Calculated properties

| crystal | space group | system | expt. | method | remark | result |
|---|---|---|---|---|---|---|
| tetragonal Hg₂LiS₄Tl | No. 121 | - | - | r2SCAN | - | lowest optical phonon at the zone centre (negative if imaginary) 30.75 cm⁻¹ |
| rhombohedral AgCo₃Ir | No. 160 | - | - | PBEsol | - | net magnetic moment 1.02 μB per atom |
| rhombohedral Se₆Sn₅ | No. 166 | - | - | rev-vdW-DF2 | - | volume 26.9 Å³ per atom |
| tetragonal IrO₂ | No. 136 | - | formation enthalpy = -243 kJ/mol (298 K, Barin thermochemical tables) | SCAN | - | formation energy -0.94 eV per atom |
| ScHfLuTi5 | Amm2 | - | - | r2SCAN | - | density of states within about 0.2 eV of the Fermi level 0.834 states/eV per atom |
| monoclinic BaCa₃Ge₄O₁₂ | No. 6 | -2.4% biaxial strain in the (100) plane | - | PBEsol | - | mean in-plane stress, positive in tension -9.125 GPa |
| rhombohedral Al₄CaCdGe₂ | No. 166 | - | - | BEEF-vdW | - | volume 22.1 Å³ per atom |
| cubic BeHg₃S₄ | No. 215 | at 2 GPa | - | PBEsol | - | hole mass (harmonic mean over directions) 0.850 m_e; median energy of the optical transitions 4.159 eV |
| β-Br₃CsPb | - | - | - | B3LYP | - | calculated smallest direct gap 3.155 eV |
| cubic AlCo₈Ga₄Mn₃ | No. 221 | - | - | SevenNet-0 (machine-learned potential) | - | formation energy -0.29 eV per atom |
| monoclinic Al₄O₃Te₃ | No. 8 | - | - | HSE06 | - | calculated smallest direct gap 2.691 eV |
| trigonal AlGeS₃ | No. 162 | on the lattice of InGeS3 | - | Hartree-Fock | - | calculated smallest direct gap 8.707 eV |
| CuOF | C2/m | on the lattice of AgOF | - | PBEsol+DMFT | - | largest lasting moment of a d shell in the paramagnet 0.002 μB; largest instantaneous moment of a d shell 0.224 μB |
| tetragonal ordered Ga₀.₂Al₀.₈N | No. 82 | +3% uniaxial strain along [110] | - | PBEsol | - | static dielectric constant 9.0 |
| orthorhombic TiW₃ | No. 71 | - | - | LDA | - | density of states within about 0.2 eV of the Fermi level 0.731 states/eV per atom; mean Fermi velocity 4.507 10⁵ m/s |
| Ni3IrPt4 | I4/mmm | - | - | PBEsol | - | formation energy -0.03 eV per atom |
| tetragonal O₃SZn₄ | No. 121 | -0.8% uniaxial strain along [110] | - | HSE06 | - | volume 13.7 Å³ per atom |
| tetragonal Ru₅Sc₄Y | No. 123 | - | - | r2SCAN | - | calculated band gap 0.00 eV |
| orthorhombic BeHg₃S₃Te | No. 38 | - | - | r2SCAN | - | formation energy -0.33 eV per atom |
| tetragonal AlMo₂Rh | No. 123 | - | - | HSE06 | - | density of states within about 0.2 eV of the Fermi level 0.310 states/eV per atom; mean Fermi velocity 3.461 10⁵ m/s; shear modulus (Hill average) 114.5 GPa; Young's modulus (Hill average) 296.5 GPa; elastic constant C11 517.8 GPa; elastic constant C12 49.61 GPa |
| SiF4 | I-43m | - | volume = 15.83 Å³/atom (diffraction) | HSE06+D3 | doubtful: two programs disagree under rVV10 | volume 16.0 Å³ per atom |
| tetragonal Cs₂CuF₄ | No. 139 | - | - | vdW-DF | - | volume 20.4 Å³ per atom |
| tetragonal Ni₇Ta | No. 139 | - | - | AM05 | doubtful: it includes the strain energy of another functional's geometry | formation energy -0.18 eV per atom |
| FeCoPd4Cu10 | C2/m | on the lattice of FeCoPd4Ni10 | - | r2SCAN | - | net magnetic moment 0.31 μB per atom |